NaLi₆Pb₈Cl₂₄ (P1̄) / HSEsol / calculated band gap E_g 1.9 eV
SmTiO₂N (P2₁) / HSE (remark: 4f levels left out) / calculated band gap E_g 2.9 eV
CdTeI6 (R3) / r²SCAN+rVV10 / calculated band gap E_g 2.1 eV
PdTi₁₆V₇O₄₀ (P1̄) / r²SCAN+U / calculated band gap E_g 0.4 eV
Ca₇SnGe₈F₄₈ (R3) / HSE / calculated band gap E_g 6.2 eV
Sc₂Hf₃Ir₃Cu₂Sn₂Sb₃ (Imm2) / HSE / calculated band gap E_g 0.8 eV
Cd₂Sb₂Se₃S₂ (P6₃mc) / r²SCAN+rVV10 / calculated band gap E_g 0.0 eV
Nb₂₂Se₅S₆ (C2/m) / r²SCAN+rVV10 / calculated band gap E_g 0.0 eV
Lu₂O(CO₃)₂ (P4₂/m) / r²SCAN+rVV10 / calculated band gap E_g 4.6 eV
ZnSnF₄ (C2/c) / r²SCAN / calculated band gap E_g 3.4 eV
In₂TeSe (R3m) / r²SCAN+rVV10 / calculated band gap E_g 0.5 eV
WPtAg (P4/nmm) / r²SCAN / calculated band gap E_g 0.0 eV
Zn₁₅Sn₂Ge₁₅As₃₂ (P4̄) / HSE / calculated band gap E_g 0.0 eV
PmAlO₃ (R3̄c) / HSE (remark: 4f levels left out) / calculated band gap E_g 6.0 eV
InGaTe₂ (Pnnm), start: r²SCAN / GW (G0W0@r²SCAN) / calculated band gap E_g 1.7 eV
K₂Na₄Sr₁₂O₁₅ (P3̄m1) / r²SCAN+rVV10 / calculated band gap E_g 1.6 eV
CsIr₃O₆ (P6₃/mcm), non-spin-polarized / r²SCAN / calculated band gap E_g 0.0 eV
Na₁₄Cd₃Sb₄O₂₀ (P1̄) / r²SCAN / calculated band gap E_g 2.3 eV
calcium erbium sulfide (Pnma) / r²SCAN (remark: 4f levels left out) / calculated band gap E_g 1.9 eV
Ca₅Tc₆O₂₄ (C2) / HSE / calculated band gap E_g 0.1 eV
Ca₄Al₂Sb₂Se₃ (R3̄m) / HSE / calculated band gap E_g 1.2 eV
K₄Ga₂O₃(O₂)₂ (P1̄) / HSE / calculated band gap E_g 4.1 eV
Ca4Ga6O12(O2) (R3m) / HSE / calculated band gap E_g 4.5 eV
Cu₃VTe₃Se (R3m) / HSE / calculated band gap E_g 1.1 eV
niobium iron antimonide (P6̄2m) / r²SCAN / calculated band gap E_g 0.0 eV [measured: NbFeSb (F-43m): band gap = 0.41 eV (room-temperature FTIR reflectance)]
K₅Pb₃CuI₁₂ (P1) / HSEsol / calculated band gap E_g 3.2 eV
CsB₄CN₃ (P6₃/mmc) / HSE / calculated band gap E_g 2.2 eV
NaLi₁₅O₈ (F4̄3m) / HSE / calculated band gap E_g 6.6 eV
In₂SiO₅ (Pnnm) / HSE / calculated band gap E_g 3.9 eV
RbCeSnSe₄ (P4/nbm) / HSE / calculated band gap E_g 2.1 eV
Li₃Ga₄AsTe₆ (R3) / DD-r²SCANH with spin-orbit coupling / calculated band gap E_g 1.8 eV
V₄O₉ (C2/m) / r²SCAN / calculated band gap E_g 0.0 eV